DFT results

| Formula | Space group | Functional | Atomic volume [Å^3/atom] | experimental value |
|---|---|---|---|---|
| ordered Sc0.5In0.25Al0.125Ga0.125N | Fmm2, no. 42 | MACE-MPA-0 (machine-learned potential) | 11.3 | - |
| ordered K0.5Li0.5NbO3 | C2, no. 5 | SevenNet-l3i5 (machine-learned potential) | 14.6 | - |
| wurtzite cadmium sulfide | - | PET-OMat-S (machine-learned potential) | 26.2 | volume 25.12 Å³/atom (diffraction) |
| Li3 Se2 Te1 Tl1 | P4/mmm, no. 123 | PET-MAD-S 1.6 (machine-learned potential) | 26.7 | - |